Simulation summary

VRh3 (Pm-3m), +1.2% uniaxial strain along [001]; optB88-vdW; volume: 13.8 Å³ per atom [expt.: unstrained VRh3 (Pm-3m): volume = 13.55 Å³/atom (diffraction)]
copper bismuth tungsten oxide (CuBiW<sub>2</sub>O<sub>8</sub>) (P1, No. 1), +1% (001) biaxial strain; DFT (PBEsol); lattice constant a: 5.059 Å; lattice constant b: 6.082 Å; lattice constant c: 6.118 Å; density: 7.956 g/cm³; mean distance to the nearest neighbour: 1.877 Å; shortest distance from Cu to its first shell of neighbours: 1.843 Å [expt.: CuBiW2O8 (P1): a = 6.074, b = 6.083, c = 5.006 Å (crystal structure determination, on the paper's own axes)]
cesium yttrium telluride (CsYTe<sub>2</sub>) (R3m, No. 160); PET-OMat-S (machine-learned potential); bulk modulus: 26 GPa
cadmium oxide (CdO) (P4<sub>2</sub>/mnm, No. 136); PET-OMAD-S (machine-learned potential); elastic constant C44: 14.11 GPa; Poisson's ratio (Hill average): 0.420
HI<sub>3</sub>Rb<sub>4</sub> (Pm-3m, No. 221); DFT-LDA; formation energy: -1.34 eV per atom
AlAsGa<sub>2</sub>Sb<sub>2</sub> (I-4m2, No. 119), -1% [110] uniaxial strain; DFT (PBEsol); density of states within about 0.2 eV of the Fermi level: 0.366 states/eV per atom; energy relative to the unstrained cell: 0.767 meV/atom; uniaxial stress, positive in tension: -1.126 GPa
lanthanum copper silicide (LaCuSi) (P6<sub>3</sub>/mmc, No. 194); DFT-LDA; density of states within about 0.2 eV of the Fermi level: 0.574 states/eV per atom
silver titanium fluoride (Ag<sub>2</sub>TiF<sub>6</sub>) (P-31m, No. 162); AM05 (remark: doubtful: the cell is unstable against strain in DFT); bulk modulus: 62 GPa
intermetallic Hf<sub>2</sub>Sn (I4/mmm, No. 139); optB88-vdW; formation energy: -0.29 eV per atom
strontium scandium niobium oxide (Sr<sub>2</sub>ScNbO<sub>6</sub>) (R-3, No. 148); HSE06 hybrid DFT; volume: 13.0 Å³ per atom
NaBO2 (I-42d); DFT (PBEsol); formation energy: -2.26 eV per atom [expt.: NaBO2 (trigonal, R-3c): formation enthalpy = -976 kJ/mol (298 K)]
C<sub>2</sub>SiTi (R3m, No. 160), +2% (0001) biaxial strain; DFT-LDA; energy relative to the unstrained cell: 11.64 meV/atom; mean in-plane stress, positive in tension: 8.004 GPa
CSi (P-6m2, No. 187), -0.5% [11-20] uniaxial strain; r2SCAN+rVV10; mean transverse strain: 0.092 %
niobium selenide (Nb<sub>3</sub>Se<sub>2</sub>) (I4/mmm, No. 139); rVV10; volume: 20.4 Å³ per atom
Ta5Pt3 (Cmmm); r2SCAN meta-GGA; volume: 16.7 Å³ per atom
AgBrCl (P2<sub>1</sub>/m, No. 11), +2% [010] uniaxial strain; rVV10; lowest optical phonon at the zone centre (negative if imaginary): 30.13 cm⁻¹